GGA-PBE predicts that rutile TiO2 (P42/mnm) has a lattice constant a of 4.644 Å and a lattice constant c of 2.964 Å. When it is measured, a = 4.585, c = 2.953 Å (rutile).
r2SCAN0 gives hexagonal MgB<sub>2</sub> a volume of 9.5 Å³/atom. As measured, it has a volume of 9.68 Å³/atom (diffraction).
r2SCAN, Reuss's bound at 300 K predicts that skutterudite CoP<sub>3</sub> has a bulk modulus of 152 GPa. Experimentally, it has a bulk modulus of 152 GPa (skutterudite).
GGA-PBE predicts that ZrSiS (#129) has a formation energy of -1.23 eV/atom.
MS2 gives orthorhombic WTe<sub>2</sub> a spin moment of W of 0.00 μB.
SCAN predicts that AlI<sub>3</sub> (#14) has a lattice constant a of 9.765 Å, a lattice constant b of 6.242 Å, a lattice constant c of 12.143 Å and a cell angle β of 108.03 degrees.
PBE0 gives Zr3Al (Pm-3m) an isotropic shear modulus of 61.3 GPa, an isotropic Young's modulus of 154 GPa, an isotropic Poisson's ratio of 0.254, an elastic constant C11 of 167 GPa, an elastic constant C12 of 72.9 GPa and an elastic constant C13 of 72.9 GPa. Experiment gives Zr3Al (Pm-3m) a Young's modulus of 135 GPa (L1_2).
SCAN gives UN (Fm-3m) a net magnetic moment of 0.67 μB/atom.
HSE gives Ru2USi2 (I4/mmm) (remark: the same as without the splitting, since it is a metal in HSE06) a highest phonon at Γ with LO-TO splitting of 418 cm⁻¹.
r²SCAN gives LaCuOTe (#129) a formation energy of -2.08 eV/atom.
vdW-DF3-opt2 gives MgNi3C (Pm-3m) a volume of 10.9 Å³/atom.
mBJ gives tetragonal PtS (on the r2SCAN structure) a calculated least direct gap of 0.95 eV. Experiment gives it an optical gap of 0.8 eV (tetragonal, B17, polycrystal).
PBE+U predicts that columbite CoNb<sub>2</sub>O<sub>6</sub> has a calculated band gap of 2.78 eV.
optB88-vdW gives pyrite-type PtSb<sub>2</sub> (#205) a calculated band gap of 0.00 eV. Experimentally, it has a band gap of 0.11 eV (single crystal, thermal gap, resistivity).
r2SCAN0 gives perovskite KCoF3 (Pm-3m) a volume of 13.2 Å³/atom. When KCoF3 (Pm-3m) is measured, the volume is 13.49 Å³/atom (diffraction).
HSE predicts that Ba<sub>3</sub>Dy<sub>2</sub>P<sub>4</sub>S<sub>16</sub> (#60) (on the r2SCAN structure) (remark: 4f levels left out) has a calculated least direct gap of 3.41 eV.
r2SCANh gives NaCl-type RbBr (remark: of the electrons alone, at long wavelengths) a refractive index of 1.54 and a birefringence of 0.000. As measured, it has a refractive index of 1.553 (powder, at 589 nm, grain immersion in white light).
rVV10 predicts that LiGaSe<sub>2</sub> (#33) has a volume of 24.1 Å³/atom. In the lab, it shows a volume of 22.98 Å³/atom (diffraction).
GGA-PBEsol gives C15 YbAl<sub>2</sub> a volume of 19.7 Å³/atom.
HSE06+D3 predicts that tetragonal AgGaS<sub>2</sub> has an elastic constant C33 of 83.0 GPa, an elastic constant C44 of 23.7 GPa and an elastic constant C66 of 34.2 GPa. In experiments on AgGaS2 (I-42d), the C33 is 75.8 GPa (chalcopyrite, Brillouin scattering), the C44 is 24.1 GPa (chalcopyrite, Brillouin scattering) and the C66 is 30.8 GPa (chalcopyrite, Brillouin scattering).
AM05 predicts that CaTi2O4-type MgCr<sub>2</sub>O<sub>4</sub> has a calculated least direct gap of 1.31 eV. As measured, MgCr2O4 (Fd-3m) has a band gap of 2.98 eV (nanostructure).
AM05 gives alpha-NaFeO2-type KBiSe<sub>2</sub> a lattice constant a of 4.259 Å and a lattice constant c of 23.078 Å. Experimentally, it has a = 4.264, c = 23.029 Å (298 K, synchrotron powder diffraction).
GGA-PBEsol predicts that La<sub>3</sub>CuO<sub>2</sub>S<sub>3</sub> (#62) has a volume of 18.6 Å³/atom. In experiments on it, the volume is 19.20 Å³/atom (diffraction).
rev-vdW-DF2 gives D019 LaAl<sub>3</sub> a formation energy of -0.47 eV/atom. Measurements on LaAl3 (P63/mmc) find a formation enthalpy of -0.456 eV/atom (powder, direct calorimetry).
vdW-DF-cx gives Ag2Nb(S2)(P2S6) (Pnma) a lattice constant a of 12.094 Å, a lattice constant b of 26.502 Å and a lattice constant c of 6.705 Å. In experiments on it, a = 12.219, b = 26.372, c = 6.752 Å (diffraction, on the paper's own axes).
MS2 gives NaScSe2O6 (Pnma) a calculated least direct gap of 4.31 eV. Experimentally, it has an optical gap of 5.5 eV (298 K, UV-vis diffuse reflectance).
B3LYP gives C15 LuFe<sub>2</sub> (#227) a spin moment of Lu of 0.58 μB and a spin moment of Fe of 2.70 μB. Measurements on it find an ordered moment of 1.7 μB (C15 cubic Laves, for Fe, neutron diffraction).
r2SCAN-L predicts that Tl2Hg3Se4 (C2/c) has a volume of 29.8 Å³/atom. As measured, Tl2Hg3Se4 (C2/c) has a volume of 27.26 Å³/atom (293 K, diffraction).
r2SCAN0 gives monoclinic double perovskite Sr<sub>2</sub>YbNbO<sub>6</sub> a lattice constant a of 5.759 Å, a lattice constant b of 5.810 Å, a lattice constant c of 9.971 Å and a cell angle β of 125.09 degrees. In experiments on it, a = 5.79, b = 5.817 Å (295 K, neutron powder diffraction, on the paper's own axes).
BEEF-vdW gives GdPd (#63) a formation energy of -0.86 eV/atom. Experiment gives it a formation enthalpy of -165 kJ/mol, or -0.856 eV/atom (298 K, high temperature calorimetry).
RPBE predicts that Rb2CO3 (P21/c) (remark: it relaxed far from the starting structure) has a volume of 21.2 Å³/atom. When it is measured, the volume is 17.98 Å³/atom (diffraction).
r2SCAN-L gives A15 Nb3Al (Pm-3n) a net magnetic moment of 0.00 μB/atom.